{"formula": "AuOCl (gold(III) oxide chloride)", "sg": "P2₁/c, monoclinic", "xc": "r2SCAN+rVV10", "volume [Å³ per atom]": 19.0, "observed": "AuOCl (R-3): volume 18.98 Å³/atom (diffraction)"}
{"formula": "MgPd₅As", "sg": "P4/mmm, tetragonal", "xc": "r2SCAN", "volume [Å³ per atom]": 15.7}
{"formula": "Li₂RuSi", "sg": "P4/nmm, tetragonal", "xc": "PBEsol", "volume [Å³ per atom]": 12.9}
{"formula": "Na₂Si₄O₉ (sodium tetrasilicate)", "sg": "P1̄, triclinic", "xc": "r2SCAN+rVV10", "volume [Å³ per atom]": 13.6}